Calculated properties

Q: What does DFT (PBEsol) give for IrCo$_3$ intermetallic (Pmm2)?
A: The length of lattice vector a is 2.575 angstrom, the b-axis length is 4.068 angstrom, the lattice constant c is 4.373 angstrom, the ρ$_{calc}$ is 13.38 g/cc and the average nearest-neighbour interatomic distance is 2.490 angstrom.

Task: estimate the DFT (r2SCAN) result for rock-salt RbBr (Fm-3m).
Answer: length of lattice vector a 6.926 angstrom, ρ$_{calc}$ 3.305 g/cc, average nearest-neighbour interatomic distance 3.463 angstrom, shortest bond length from Br to its first coordination sphere 3.463 angstrom and longest Br–neighbour distance in the first coordination sphere 3.463 angstrom
Measurements on RbBr (Fm-3m) find a = 6.868 Å (NaCl structure, x-ray diffraction) and a density of 3.359 g/cm³ (single crystal, 300 K).

Task: estimate the DFT (PBE) result for ordered In$_{0.25}$Ga$_{0.75}$N (Pm) (-2% axial strain in the [010] direction).
Answer: length of lattice vector a 5.401 angstrom, b-axis length 3.235 angstrom, lattice constant c 5.790 angstrom, ρ$_{calc}$ 6.238 g/cc, average nearest-neighbour interatomic distance 1.980 angstrom and shortest bond length from Ga to its first coordination sphere 1.922 angstrom

Q: What does DFT (PBEsol) give for Ag2In2GeS6 (Cc)?
A: The length of lattice vector a is 12.19 angstrom, the b-axis length is 7.146 angstrom, the lattice constant c is 12.14 angstrom, the ρ$_{calc}$ is 4.747 g/cc, the average nearest-neighbour interatomic distance is 2.367 angstrom and the cell angle beta (conventional cell) is 109.9 degrees.
In experiments on it, a = 12.221 Å (single crystal, 293 K, single-crystal X-ray diffraction, on the paper's own axes) and the density is 4.6604 g/cm³ (monoclinic, calculated from X-ray cell, X-ray diffraction).

Task: estimate the DFT (PBE) result for the manganese aluminum boride Mn$_3$AlB$_2$ (P6$_3$/mmc).
Answer: length of lattice vector a 2.918 angstrom and lattice constant c 17.30 angstrom

Q: What does DFT (PBE) give for Nd$_3$Co$_3$Bi$_4$ intermetallic (I$\bar{4}$3d)?
A: The length of lattice vector a is 9.892 angstrom.

Q: What does DFT (r2SCAN) give for ε-Ti$_2$N (P4$_2$/mnm)?
A: The length of lattice vector a is 4.943 angstrom, the lattice constant c is 3.028 angstrom, the ρ$_{calc}$ is 4.927 g/cc and the average nearest-neighbour interatomic distance is 2.075 angstrom.
Experiment gives Ti2N (P42/mnm) a = 4.945, c = 3.034 Å (rutile) and a density of 4.91 g/cm³ (X-ray density).

Task: estimate the DFT (PBE) result for the hafnium zirconium tantalum nitride HfZr$_2$TaN$_4$ (P3m1) (under biaxial strain of -1.5% in the (0001) plane).
Answer: length of lattice vector a 3.073 angstrom, lattice constant c 22.26 angstrom, ρ$_{calc}$ 10.90 g/cc, average nearest-neighbour interatomic distance 2.235 angstrom, shortest bond length from N to its first coordination sphere 2.210 angstrom and longest N–neighbour distance in the first coordination sphere 2.317 angstrom

Q: What does PBE+D3(BJ) give for demicheleite-(Br) (BiSBr) (+2.4% axial strain in the [001] direction)?
A: The length of lattice vector a is 8.092 angstrom, the b-axis length is 4.031 angstrom, the lattice constant c is 9.951 angstrom, the ρ$_{calc}$ is 6.568 g/cc, the average nearest-neighbour interatomic distance is 2.772 angstrom and the shortest bond length from Br to its first coordination sphere is 3.052 angstrom.
As measured, BiSBr (Pnma) has a = 8.02, b = 4.01, c = 9.7 Å (diffraction, on the paper's own axes). As measured, unstrained BiSBr (Pnma) has a density of 6.83 g/cm³ (298 K, X-ray).

Task: estimate the DFT (PBE) result for alarsite (AlAsO$_4$) (-1.6% axial strain in the [0001] direction).
Answer: length of lattice vector a 5.162 angstrom, lattice constant c 11.30 angstrom, ρ$_{calc}$ 3.168 g/cc, average nearest-neighbour interatomic distance 1.724 angstrom, shortest bond length from As to its first coordination sphere 1.713 angstrom and longest As–neighbour distance in the first coordination sphere 1.717 angstrom
Measurements on unstrained AlAsO4 (alarsite, P3121) find a density of 3.32 g/cm³. Measurements on unstrained AlAsO4 (low-quartz type, P3121) find a = 5.028, c = 11.228 Å (single crystal, 300 K, single-crystal X-ray diffraction).

Task: estimate the DFT (PBEsol) result for the barium zirconium titanium oxide Ba$_2$ZrTiO$_6$ (P4/mmm).
Answer: length of lattice vector a 4.106 angstrom, lattice constant c 8.141 angstrom, ρ$_{calc}$ 6.169 g/cc, average nearest-neighbour interatomic distance 2.175 angstrom, shortest bond length from O to its first coordination sphere 1.940 angstrom and longest O–neighbour distance in the first coordination sphere 2.130 angstrom

Q: What does DFT (PBE) give for GaBP2 (P3m1)?
A: The length of lattice vector a is 3.525 angstrom, the lattice constant c is 5.958 angstrom, the ρ$_{calc}$ is 3.691 g/cc, the average nearest-neighbour interatomic distance is 2.090 angstrom, the shortest bond length from P to its first coordination sphere is 1.984 angstrom and the longest P–neighbour distance in the first coordination sphere is 2.360 angstrom.